First-principles data

With Tersoff (force field), we obtain for wurtzite SiGe in P63mc (-1.2% biaxial strain in the (11-20) plane) (remark: without LO-TO splitting) a highest-frequency Γ mode without LO–TO splitting of 460 cm-1. When Si0.5Ge0.5 (diamond-type random alloy, Fd-3m) is measured, the highest zone-centre phonon is 490 cm⁻¹ (film, 300 K, Raman scattering).

With SevenNet-0 (machine-learned potential), we obtain for cuprite-type Ag2O (remark: without LO-TO splitting) a highest-frequency Γ mode without LO–TO splitting of 468 cm-1. In experiments on it, the highest zone-centre phonon is 540 cm⁻¹ (powder, 300 K, far-infrared absorption).

With LDA, we obtain for α-PbO (remark: without LO-TO splitting) a highest-frequency Γ mode without LO–TO splitting of 425 cm-1.

Calculations on ordered PbTi0.5Hf0.5O3 in #107 with PBEsol (remark: without LO-TO splitting) yield a highest-frequency Γ mode without LO–TO splitting of 813 cm-1.

Calculations on a two-dimensional structure of PbSe (in-plane uniaxial ε = -1%, ⊥ shortest lattice translation) with PET-OMat-S (machine-learned potential) (remark: without LO-TO splitting) yield a highest-frequency Γ mode without LO–TO splitting of 163 cm-1.

With SevenNet-0 (machine-learned potential), we obtain for Sn2SbTaO6 in I4/m (remark: without LO-TO splitting) a highest-frequency Γ mode without LO–TO splitting of 695 cm-1.

With PBEsol, we obtain for ordered Sc0.75Ga0.25N in #123 (remark: without LO-TO splitting) a highest-frequency Γ mode without LO–TO splitting of 679 cm-1.

With GFN1-xTB (tight binding), we obtain for zinc-blende CuI (remark: without LO-TO splitting) a highest-frequency Γ mode without LO–TO splitting of 176 cm-1. Experiment gives it a highest zone-centre phonon of 133 cm⁻¹ (single crystal, 80 K, Raman).

Calculations on B2 AlRu with PBEsol (remark: without LO-TO splitting) yield a highest-frequency Γ mode without LO–TO splitting of 322 cm-1.

With PBE, we obtain for NiSi in Pmmn (at 4 GPa) (remark: without LO-TO splitting) a highest-frequency Γ mode without LO–TO splitting of 413 cm-1. As measured, NiSi (Pnma) has a highest zone-centre phonon of 398 cm⁻¹ (film, Raman scattering at room temperature).

With PBEsol, we obtain for InSe in I4/mcm (on the lattice of InTe) (remark: without LO-TO splitting) a highest-frequency Γ mode without LO–TO splitting of 213 cm-1. As measured, unstrained InSe (γ (3R), R3m) has a highest zone-centre phonon of 225 cm⁻¹ (single crystal, A1 nonpolar mode, Raman scattering).

Calculations on anatase HfO2 with PBEsol (remark: without LO-TO splitting) yield a highest-frequency Γ mode without LO–TO splitting of 659 cm-1. Experimentally, HfO2 (P21/c) has a highest zone-centre phonon of 773 cm⁻¹ (Raman scattering).